Simulation summary

[r2SCAN+rVV10] TaMoSe4 (Pmmn): magnetic moment = 0.00 μ_B/atom
[r2SCAN meta-GGA] Hf2Mo (Cmcm): D_calc = 12.74 g/cm^3, cohesion energy = 6.15 eV/atom, electronic density of states at the Fermi level N(EF) = 0.922 per eV per atom
[r2SCAN+rVV10] NaScTe2 (R-3m), (10-14)-oriented surface: surface energy σ = 0.42 J m-2
[r2SCAN meta-GGA] theta-TaN (P-6m2): V/N = 10.8 Å³ per atom [expt.: volume = 10.78 Å³/atom (diffraction)]
[r2SCAN meta-GGA] BP3N6 (P1): D_calc = 3.14 g/cm^3, decomposition energy (negative if stable) = 60 meV/atom, cohesion energy = 5.06 eV/atom
[r2SCAN meta-GGA] LaHfCoSi (Pmm2): ΔHf = -0.57 eV/atom
[r2SCAN meta-GGA] Mn3B2 (Cmmm): max. atomic moment = 3.17 Bohr magnetons, volume magnetization μ0M = 0.00 T, absolute spin polarisation at the Fermi level = 0.00 %, energy of the lowest non-ferromagnetic order relative to the ferromagnetic state = -65 meV per magnetic atom
[r2SCAN+rVV10] CaHgGe (Pnma), (112)-oriented surface: surface energy σ = 0.87 J m-2
[r2SCAN meta-GGA] Gd3InO6 (R-3), (12-32)-oriented surface: surface energy σ = 1.34 J m-2
[r2SCAN meta-GGA] Lu2Zn2O5 (Pca21): D_calc = 8.18 g/cm^3, decomposition energy (negative if stable) = 62 meV/atom, cohesion energy = 5.68 eV/atom
[r2SCAN meta-GGA] Ti3Mn3Ge2Si (P-62m), (10-11)-oriented surface: vacuum work function = 3.50 eV
[HSE06 hybrid DFT] SrAuSF (Cmme): theoretical band-gap energy = 1.89 eV
[r2SCAN meta-GGA] NbAl12 (Im-3): ΔHf = -0.06 eV/atom
[r2SCAN meta-GGA] NbMn2 Laves phase, (10-11)-oriented surface: surface energy σ = 2.41 J m-2
[r2SCAN meta-GGA] Zn2MoTc2N6 (Cm): V/N = 10.9 Å³ per atom
[r2SCAN+rVV10] SnAsTe (P-3m1): D_calc = 6.22 g/cm^3, decomposition energy (negative if stable) = 45 meV/atom, cohesion energy = 3.15 eV/atom, electronic density of states at the Fermi level N(EF) = 0.05 per eV per atom